- orthorhombic Pb2Zr2Se3Te3 (Amm2, no. 38): DFT-PBEsol enthalpy of formation -0.67 eV/atom
- Sn2GeSi (P3m1), +2% uniaxial strain along [0001]: DFT-PBE length of lattice vector a 4.265 Å, cell length c 7.387 Å, mass density 4.825 g/cc, average nearest-neighbor distance ⟨dNN⟩ 2.626 Å, minimum first-shell distance around Ge 2.565 Å, maximum first-shell bond length around germanium 2.723 Å
- h-TiAl2, under uniaxial strain of +1.5% in the [001] direction: PET-OMat-S (machine-learned potential) E(ε) − E(0) 1.615 meV/atom, longitudinal stress in uniaxial tension (+) or compression (−) 2.150 GPa
- Ru4IrCu3Al6 (Amm2), +1% biaxial strain in the (001) plane: vdW-DF calculated band gap Eg 0.00 eV
- trigonal Pb2SeTe (P3m1, no. 156): AM05 mean atomic volume 40.1 Å³/atom
- hexagonal Sc3Al (P6_3/mmc, no. 194): PET-OMAD-S (machine-learned potential) mean atomic volume 21.0 Å³/atom
- orthorhombic RuBi2 (Pnnm, no. 58): DFT (r2SCAN) calculated band gap Eg 0.00 eV
- alpha-Sr3P2O8 (R-3m): DFT-PBEsol calculated Eg^dir 5.757 eV
- MnGaAlS4, 2D sheet, uniaxial strain of +4.5% in the sheet plane, transverse to the shortest primitive vector: DFT-PBE calculated band gap Eg 0.00 eV
- monoclinic Ag11CuSn4 (Pm, no. 6), -2% biaxial strain parallel to (001): DFT-PBE E(ε) − E(0) 5.116 meV/atom, average in-plane stress (tensile positive) -1.966 GPa
- hexagonal SnVS4 (P-6m2, no. 187): PBE+D3(BJ) enthalpy of formation -0.52 eV/atom
- WMoTe4 (P-6m2): HSE06@PBE calculated Eg^dir 1.339 eV
- ScBN2 (Amm2): DFT (r2SCAN) DOS near EF (about ±0.4 eV) 0.031 states/eV per atom
- trigonal Ag5CuSn6 (P-3m1, no. 164), -0.5% biaxial strain parallel to (0001): vdW-DF-cx mean atomic volume 22.3 Å³/atom
- AlAsO4 (P3221): PBE+D3(BJ) conduction-band effective mass 0.53 m₀
- cubic RuMnCoSi (F-43m, no. 216): DFT-PBEsol magnetic moment per atom 1.00 μ_B/atom; vs lab value: RuMnCoSi (alloy, Fm-3m): saturation moment per atom = 0.98 μB (3 K, vibrating sample magnetometry)
- tetragonal strontium manganese trioxide (I4/mcm, no. 140), at the lattice parameters of CaMnO3: DFT-PBE highest spin moment of any atom 2.455 μ_B; vs lab value: unstrained SrMnO3 (cubic perovskite, Pm-3m): ordered moment = 2.6 μB (for Mn)
- LiMg2Pt (Fm-3m), +1% biaxial strain in the (001) plane: PET-OMAD-S (machine-learned potential) mean atomic volume 16.2 Å³/atom
- Cs2PbSnBr6 (P4/mmm): DFT-PBE mean atomic volume 42.4 Å³/atom
- tungsten(IV) sulfide, 2D sheet, uniaxial Δa/a0 = +3%, with a the shortest lattice vector: rSCAN electron affinity 4.30 eV
- periclase (magnesium monoxide): DFT (r2SCAN) calculated band gap Eg 5.73 eV; vs lab value: band gap = 7.8 eV
- Li3PbGaTe4 (P-43m): GW (G0W0 from PBE) calculated band gap Eg 0.93 eV
- cubic lead(II) zirconate, Pmmm initial structure: DFT-PBE enthalpy of formation -2.44 eV/atom
- ScZnInO4 (R3m): SevenNet-l3i5+D3(BJ) (machine-learned potential) (remark: without LO-TO splitting) ω_max(Γ) 602 cm⁻¹
- orthorhombic Fe4Ni3 (Immm, no. 71), -1.2% biaxial strain parallel to (001): DFT-PBEsol length of lattice vector a 2.447 Å, lattice parameter b 3.456 Å, cell length c 17.68 Å, mass density 8.873 g/cc, average nearest-neighbor distance ⟨dNN⟩ 2.447 Å, minimum first-shell distance around Ni 2.447 Å
- B2 AlRu: DFT-PBEsol (remark: without LO-TO splitting) ω_max(Γ) 323 cm⁻¹
- monoclinic Cu2Sc2S3Se (C2, no. 5): DFT-PBEsol mean atomic volume 21.0 Å³/atom
- monoclinic TaVO5 (P2_1/m, no. 11), under uniaxial strain of -2% in the [100] direction: DFT (r2SCAN) length of lattice vector a 3.838 Å, lattice parameter b 3.730 Å, cell length c 12.45 Å, mass density 5.813 g/cc, average nearest-neighbor distance ⟨dNN⟩ 1.812 Å, minimum first-shell distance around Ta 1.904 Å
- rhombohedral TiSiC2 (R3m, no. 160), at the lattice parameters of ZrSiC2: r²SCAN0 calculated Eg^dir 2.954 eV
- tetragonal sodium zinc antimonide (P4/nmm, no. 129): DFT (r2SCAN) mean atomic volume 24.2 Å³/atom; vs lab value: volume = 24.61 Å³/atom (diffraction)
- trigonal B2AsSb (P3m1, no. 156), -2.4% biaxial strain parallel to (0001): r²SCAN+rVV10 lowest zone-center optical phonon frequency (negative if imaginary) 110.9 cm⁻¹
- face-centered cubic gold, 6 GPa: SevenNet-l3i5 (machine-learned potential) mean atomic volume 17.4 Å³/atom; vs lab value: Au (Fm-3m) at ambient pressure: volume = 16.96 Å³/atom (diffraction)